Q: What does DFT-HSE06 give for GaCoCuSc in No. 216 (remark: doubtful: a missing or small moment may come from starting with too little spin, or none)?
A: The formation energy is -0.19 eV/atom.

Experiment gives La2O3 (P-3m1) a highest zone-centre phonon of 408 cm⁻¹ (single crystal, Raman spectroscopy).
Task: estimate the DFT-r2SCAN result for A-type lanthanum sesquioxide (remark: without LO-TO splitting).
Answer: highest zone-center phonon frequency 442 cm-1

Measurements on ZnTe (zinc blende, F-43m) find a band gap of 2.25 eV.
Task: estimate the DFT (LDA) result for ZnTe in P3m1.
Answer: computed band gap 1.27 eV

Task: estimate the DFT-HSE06 result for Ga2In2P3Sb in No. 35.
Answer: computed band gap 0.75 eV

Q: What does LAK give for Pt2Au in No. 164?
A: The density of states within about 0.2 eV of the Fermi level is 1.165 states/eV per atom and the mean Fermi velocity is 4.139 10⁵ m/s.

Q: What does DFT-PBEsol give for TaNbPt2Au8 in C2/m?
A: The volume is 16.7 Å³/atom.

Task: estimate the r2SCAN+rVV10 result for Ni5SbTe2 in I4/mmm.
Answer: density 8.236 g/cm³, mean distance to the nearest neighbour 2.506 Å, lattice constant a 3.773 Å, lattice constant c 18.99 Å and mean distance from the Sb site to its 12 nearest neighbours 2.601 Å

Q: What does MS-PBEl give for YTeH in P-6m2 (-3.6% uniaxial strain along [0001])?
A: The energy relative to the unstrained cell is 10.78 meV/atom and the uniaxial stress, positive in tension is -4.799 GPa.

Q: What does DFT-HSE06 give for Sn2Ru2ZrHf in No. 115?
A: The density of states within about 0.2 eV of the Fermi level is 1.262 states/eV per atom.

Measurements on InPt3 (Pm-3m) find a volume of 15.86 Å³/atom (diffraction).
Task: estimate the DFT-r2SCAN result for InPt3 in No. 194.
Answer: volume 16.3 Å³/atom

Q: What does DFT-r2SCAN give for Al2AsSb in R3m (remark: without LO-TO splitting)?
A: The highest zone-center phonon frequency is 361 cm-1.

Task: estimate the DFT-PBEsol result for Al4CuTi in No. 123.
Answer: resistivity times mean free path, ρλ (along c) 15.17 10⁻¹⁶ Ω m²

Q: What does DFT-r2SCAN give for MoNb4 in No. 87 (ε_biax = +1% in the (001) plane)?
A: The volume is 17.7 Å³/atom.

Task: estimate the r2SCAN+SOC result for In4YLa3S12 in No. 6.
Answer: volume 23.2 Å³/atom

Q: What does MACE-MPA-0 (machine-learned potential) give for Zn2Au2La in No. 139 (uniaxial strain ∥ [001]: +1%)?
A: The lowest optical phonon at the zone centre (negative if imaginary) is 51.08 cm⁻¹.

Task: estimate the DFT-HSE06 result for GaPt5P in No. 123 (at the lattice parameters of Pt5SnP).
Answer: lowest optical phonon at the zone centre (negative if imaginary) 49.19 cm⁻¹

Task: estimate the DFT-HSE06 result for Pd3Ag3Sn2 in P-6m2.
Answer: density of states within about 0.2 eV of the Fermi level 0.289 states/eV per atom

Task: estimate the PET-OMat-S (machine-learned potential) result for InAg2Au3 in No. 187.
Answer: lowest optical phonon at the zone centre (negative if imaginary) 32.34 cm⁻¹

Q: What does DFT-PBEsol give for Sn2As2Te5 in No. 8 (at the lattice parameters of Sn2Sb2Te5)?
A: The computed band gap is 0.00 eV.

Q: What does DFT (LDA) give for Ta2Re2S7Se in P3m1 (remark: doubtful: it includes the strain energy of another functional's geometry)?
A: The formation energy is -0.79 eV/atom.

Task: estimate the MS0 result for tetragonal silver gallium disulfide (ε_biax = -3% in the (001) plane).
Answer: energy relative to the unstrained cell 7.922 meV/atom and mean in-plane stress, positive in tension -1.961 GPa

Q: What does optPBE-vdW give for Pt3S2SeOTe2 in Cm?
A: The volume is 21.2 Å³/atom.

Q: What does DFT-PBEsol give for ZnNiHfMg in No. 216?
A: The elastic constant C44 is 75.48 GPa, the Drude plasma energy (mean over directions) is 4.000 eV, the resistivity times mean free path, ρλ (mean over directions) is 14.25 10⁻¹⁶ Ω m², the Poisson's ratio (Hill average) is 0.300, the longitudinal speed of sound in a polycrystal is 4.641 km/s and the transverse speed of sound in a polycrystal is 2.482 km/s.

Task: estimate the DFT-r2SCAN result for InBaGe in No. 12.
Answer: volume 29.8 Å³/atom

Task: estimate the rVV10 result for H3BOF4 in No. 2 (under 4.5 GPa).
Answer: lowest optical phonon at the zone centre (negative if imaginary) 101.3 cm⁻¹

As measured, AgBr (Fm-3m) has a volume of 24.07 Å³/atom (diffraction).
Q: What does DFT-HSE06 give for silver monobromide in No. 216?
A: The volume is 31.2 Å³/atom.

Q: What does PET-MAD-S 1.6 (machine-learned potential) give for Hg2CdTeSSe in No. 4 (remark: without LO-TO splitting)?
A: The highest zone-center phonon frequency is 260 cm-1.

Q: What does GAM give for Ga2AlNAs2 in No. 44 (remark: without LO-TO splitting)?
A: The highest zone-center phonon frequency is 442 cm-1.

As measured, unstrained VS2 (P-3m1) has a highest zone-centre phonon of 390 cm⁻¹ (powder, 5 K, far-infrared absorption in a CsI pellet).
Q: What does r2SCAN+D3(BJ) give for vanadium(IV) sulfide in No. 166 (under biaxial strain of +1.6% in the (0001) plane, other dimensions fixed) (remark: without LO-TO splitting)?
A: The highest zone-center phonon frequency is 408 cm-1.

Task: estimate the DFT (LDA) result for Ti3Cu in Pm-3n (on the lattice of Ti3Au).
Answer: computed band gap 0.00 eV

Q: What does HISS give for Co5Fe4 in No. 139 (at the lattice parameters of Fe4Pd5) (remark: doubtful: it relaxed to a cell whose proportions differ from the given one's by over 8%)?
A: The computed band gap is 0.00 eV.

Task: estimate the DFT-r2SCAN result for AlYLaAg in No. 216.
Answer: formation energy -0.34 eV/atom